Simulation summary

intermetallic ThGa in No. 63, lattice parameters set to ThAl values
functional: DFT-PBEsol
bulk modulus B_0: 71 GPa

GaGe₂S₅Sb, isolated sheet, lattice parameters set to ScGe₂SbS₅ values
functional: DFT-r2SCAN
mean NN distance: 2.612 Å
vertical height h between the lowest and highest atoms: 12.15 Å
average distance from the Ga site to its 6 nearest neighbors: 2.601 Å

NbPtSe₂Te₂ in No. 10
functional: rev-vdW-DF2
formation energy from the elements: -0.36 eV/atom

intermetallic Co₂BeGa in No. 225, lattice parameters set to Co₂MnGa values
functional: DFT (LDA)
remark: doubtful
DOS near E_F (about ±0.2 eV): 0.595 states/eV per atom

alpha-Sn in No. 227
functional: DFT (LDA)
remark: without LO-TO splitting
top zone-centre optical mode: 196 cm-1
observed: Sn (alpha (diamond cubic), Fd-3m): highest zone-centre phonon 196.7 cm⁻¹ (film, 300 K, Raman mapping)

wurtzite AlN, -2.4% (0001) biaxial strain
functional: AM05
average volume per atom: 10.1 Å3/atom
observed: unstrained AlN (P63mc): volume 10.43 Å³/atom (diffraction)

lead zirconium titanium oxide Pb₂ZrTiO₆ in No. 107
functional: DFT-PBE
unit-cell parameter a: 5.701 Å
density: 7.663 g/cm^3
mean NN distance: 2.053 Å
min. NN distance for Pb: 2.547 Å

BiCa₄OSb in No. 107
functional: DFT-PBE
remark: doubtful: it includes the strain energy of another functional's geometry
formation energy from the elements: -1.57 eV/atom

alpha-PbO2-type O₂Sn
functional: HSEsol
calculated band-gap energy: 2.94 eV
observed: O2Sn (Pbcn): band gap 3.74 eV (film, optical transmission)

tungsten palladium silicide W₃Pd₂Si₄ in No. 12
functional: DFT-r2SCAN
average volume per atom: 14.3 Å3/atom

HfNiAu3 in Pnma
functional: DFT-PBE
average volume per atom: 16.8 Å3/atom

magnesium mercury selenide MgHg₃Se₄ in No. 6
functional: DFT-PBEsol
remark: without LO-TO splitting
top zone-centre optical mode: 272 cm-1

HfSSe, isolated sheet, biaxial in-plane strain ε = +2.4%
functional: HSE06@PBE
remark: doubtful
electron affinity: 4.53 eV

cadmium zinc telluride CdZnTe₂ in No. 31, +1% (001) biaxial strain
functional: DFT-r2SCAN
energy relative to the unstrained structure: 1.636 meV per atom
mean biaxial stress (tension positive): 0.891 GPa

lanthanum aluminum oxide La₃AlO₆ in No. 38
functional: PBEsol+U
remark: doubtful
electron band mass: 0.73 m_0

cubic O₃SrTi in No. 221, uniaxial [110] strain of -2.4%
functional: DFT-PBEsol
energy relative to the unstrained structure: 6.557 meV per atom
applied uniaxial stress (σ > 0 for tension): -7.225 GPa

Ba3ZrTi2O9 in Amm2, +3% biaxial strain in the (100) plane
functional: PET-MAD-S 1.6+D3(BJ) (machine-learned potential)
energy relative to the unstrained structure: 14.23 meV per atom
mean biaxial stress (tension positive): 5.061 GPa

TiVSi2 in Pmm2
functional: DFT-r2SCAN
density: 4.642 g/cm^3
mean NN distance: 2.581 Å
unit-cell parameter a: 2.799 Å
lattice constant b: 4.058 Å
c: 4.882 Å
average distance from the V site to its 12 nearest neighbors: 2.691 Å

NaBr2F in P4/mmm
functional: DFT-PBEsol
remark: without LO-TO splitting
top zone-centre optical mode: 286 cm-1

ruthenium oxide RuO₄ in No. 15, at p = 8 GPa
functional: rev-vdW-DF2
electron band mass: 1.72 m_0

K2AgAlCl6 in Fm-3m
functional: DFT (LDA)
electron band mass: 0.30 m_0

MoSeTe in P-6m2
functional: DFT (LDA)
remark: without LO-TO splitting
top zone-centre optical mode: 342 cm-1

MgBeSe2 in R-3m
functional: vdW-DF-cx
remark: doubtful: the cell isn't fully relaxed
average volume per atom: 17.8 Å3/atom

Ge₂MgMnO₆ in No. 15
functional: PBE+U
average volume per atom: 11.8 Å3/atom